DFT results

With HSEsol, we obtain for the Cl_{S} (q = 0) defect in a sheet of AlSCl (supercell size: 36 atoms) (remark: doubtful) a net spin magnetization integrated over the cell of 1 μ_B.
With SCAN+rVV10, we obtain for a neutral Ga interstitial in Ni6ZnGa8 [R-3] (30-atom cell, from the pure elements) (remark: doubtful: it includes the strain energy of another functional's geometry) a formation enthalpy of 0.40 eV.
Calculations on monoclinic Ga3AlSeTe5(010) [No. 8] (thickness t = 4.1 Å) with HISS yield a calculated band gap E_g of 2.62 eV.
Calculations on orthorhombic W3MoN4(110) [No. 31] (thickness t = 8.1 Å) with DFT (PBEsol) yield a surface formation energy of 1.92 J/m².
With DFT (PBEsol), we obtain for cubic MgAgP(110) [No. 216] (thickness t = 10.7 Å) a surface formation energy of 0.80 J/m².
Calculations on the W_{Mo} defect (site 1 of 2) in triclinic LiAlMo2O8 (lithium aluminum molybdate) [No. 2] (1 of 8 replaced) with hybrid DFT (HSE06) yield a unit cell dimension a of 6.629 angstrom, a lattice constant b of 6.996 angstrom, a length of lattice vector c of 7.300 angstrom, a ⟨d_NN⟩ (dopant site, 4-fold coordination) of 1.770 angstrom and a volumetric strain based on volume per atom of 0.098 %.
Calculations on orthorhombic GaAlNAs(100) [No. 31] (thickness t = 8.7 Å) with DFT (r2SCAN) yield an average distance from each atom to its closest neighbor of 2.024 angstrom, a geometric slab thickness excluding atomic radii of 8.170 angstrom and a shortest interatomic distance of 1.802 angstrom.
Calculations on tetragonal Rh2Pd(100) [No. 139] (thickness t = 6.7 Å) with r²SCAN+SOC yield a work function of 4.64 eV.
Calculations on CaAg2SiSe4 [I222] with DFT (r2SCAN) yield a calculated E_g (direct) of 0.952 eV.
Calculations on tetragonal Ir2Rh(100) [No. 139] (thickness t = 4.0 Å) with DFT (LDA) (remark: doubtful) yield a density of states within about 0.2 eV of the Fermi energy of 1.834 states/eV per atom.
With hybrid DFT (HSE06), we obtain for the Sn_{Ge} defect in cubic TaGe [No. 198] (1 of 16 replaced) a density of states within about 0.4 eV of the Fermi energy of 0.266 states/eV per atom.
With PET-OMat-S (machine-learned potential), we obtain for the Zn_{Ti} defect in hexagonal Ti3Al (trititanium aluminide) [No. 194] (1 of 18 replaced) an energy of substitution of 0.09 eV.
With DFT (PBEsol), we obtain for Cs2BaCd2Se4 [C2/m] a ΔE_f of -1.17 eV per atom.
With DFT (PBEsol), we obtain for monoclinic Pb5STe4(010) [No. 12] (thickness t = 6.7 Å) a work function of 4.40 eV.
Calculations on a neutral As vacancy (site 2 of 5) in GaAl5PAs5 [Pmm2] (24-atom cell) with DFT (r2SCAN) yield a calculated maximum gap around the Fermi energy of 0.877 eV and a calculated gap between the highest occupied and lowest unoccupied levels of 0.000 eV.
With DFT (r2SCAN), we obtain for Ge substituting for Sn in IrSn2 [Fm-3m] (12.5% Ge) a unit cell dimension a of 6.318 angstrom, a ⟨d_NN⟩ (dopant site, 4-fold coordination) of 2.654 angstrom and a volumetric strain based on volume per atom of -2.365 %.
With DFT (r2SCAN), we obtain for cubic ZrNiCuZn [No. 216] a density of states within about 0.4 eV of the Fermi energy of 0.654 states/eV per atom.
With TM, we obtain for a (110) film of Sr2Sn2Bi (thickness t ≈ 9 Å (ordered-cell indices), Ge substitution at the outermost Sn sites) a work function of 2.96 eV.
Calculations on the P_{N} defect in tetragonal Ti6CN2 [No. 136] (1 of 8 replaced) with hybrid DFT (HSE06) yield a density of states within about 0.4 eV of the Fermi energy of 0.378 states/eV per atom.
Calculations on the Ti_{Zr} defect in rhombohedral Hf3ZrO [No. 166] (1 of 7 replaced) with DFT (PBEsol) yield a density of states within about 0.4 eV of the Fermi energy of 0.756 states/eV per atom.
With r²SCAN+rVV10, we obtain for tetragonal V3Cr5(110) [No. 123] (thickness t = 4.0 Å) a calculated band gap E_g of 0.00 eV.
Calculations on trigonal Rh2NiZn3(10-10) [No. 164] (thickness t = 7.2 Å) with HSE12s yield a work function of 4.54 eV.
Calculations on monoclinic Mn2TiS4(010) [No. 12] (thickness t = 8.2 Å) with DFT (PBEsol) yield a magnetic moment per atom of 0.99 μ_B/atom.
With hybrid DFT (HSE06), we obtain for the Kr_{i} (q = 0) defect in trigonal Ir2Al3 [No. 164] (supercell size: 45 atoms) a density of states within about 0.4 eV of the Fermi energy of 0.303 states/eV per atom.
With rVV10, we obtain for ZnMoO4 [C2/c] (remark: without LO-TO splitting) a top zone-centre optical mode of 848 cm⁻¹. Measurements on ZnMoO4 (P2/c) find a highest zone-centre phonon of 878 cm⁻¹ (powder, FT-Raman).
Calculations on the P_{O} defect (site 2 of 4) in orthorhombic SrCaRu2O6 [No. 38] (1 of 18 replaced) with r²SCAN+rVV10 (remark: doubtful: it includes the strain energy of another functional's geometry) yield an energy of substitution of 5.24 eV.
With DFT (r2SCAN), we obtain for cubic FeCoPt6 [No. 225] an elastic constant C44 of 121.4 GPa, a largest on-site spin moment of 3.523 μ_B, a VRH Poisson's ratio of 0.324, a longitudinal wave speed c_L in a polycrystal of 4.533 km/s, a transverse acoustic velocity v_T in polycrystalline form of 2.312 km/s and an elastic-constant Debye temperature T_D of 315.6 K.
With HSE06+D3(BJ), we obtain for the Te_{Se} defect (site 2 of 4) in 4Hc-tantalum(IV) selenide [No. 186] (1 of 24 replaced) (remark: doubtful: it includes the strain energy of another functional's geometry) an energy of substitution of 0.82 eV.
With WC, we obtain for orthorhombic VNbO4(010) [No. 60] (thickness t = 17.2 Å) (remark: doubtful: it includes the strain energy of another functional's geometry) a surface formation energy of 1.82 J/m².
Calculations on the Sn_{Sc} defect in monoclinic ScIn3S6 [No. 11] (1 of 4 replaced) with r²SCAN+rVV10 yield an energy of substitution of 4.65 eV.
With r²SCAN+D3(BJ)-ATM, we obtain for the (010) surface of Ga3Al2PAs4 [Cm] (8.0 Å film) a surface formation energy of 0.92 J/m².
With hybrid DFT (HSE06), we obtain for cubic TiV2Ir(110) [No. 216] (thickness t = 4.3 Å) (remark: doubtful: it includes the strain energy of another functional's geometry) a surface formation energy of 2.65 J/m².